DFT results

LaZn₂GeC in Cmcm, No. 63, -0.8% biaxial strain parallel to (001) by GGA-PBEsol -> R at 589 nm 48.41 %, n(589 nm) 3.126, extinction coefficient at 589 nm 2.686, n(193 nm) 1.212, extinction coefficient at 193 nm 2.058
FeZrF₆ in P4/mmm, No. 123, P4/mmm ordering, 33% unlike pairs by r²SCAN -> average volume per atom 16.9 Å3/atom
TiCr2AlC2 in P63/mmc, at 20 GPa by GGA-PBEsol -> dilatation ΔV/V -8.257 %
MoNbAs₃ in C2/m, No. 12, -2.4% biaxial strain parallel to (100) by PET-OMAD-S (machine-learned potential) -> average volume per atom 17.2 Å3/atom
FePtPd3Ni3 in Pmm2 by GGA-PBEsol -> magnetic moment 0.80 Bohr magnetons per atom
lacunar spinel Nb₄GaS₈ by WC -> calculated E_gap 0.00 eV [measured: band gap 0.13 eV (cubic lacunar spinel, single crystal, 300 K, infrared reflectivity)]
AlB₅N₆ in P3m1, No. 156, -2.4% biaxial strain parallel to (101̄0) by GGA-PBEsol -> calculated smallest valence-to-conduction band gap at the same k-point 4.303 eV
NiAl₂ in Fm3̄m, No. 225 by DFT-LDA -> bulk modulus B0 130 GPa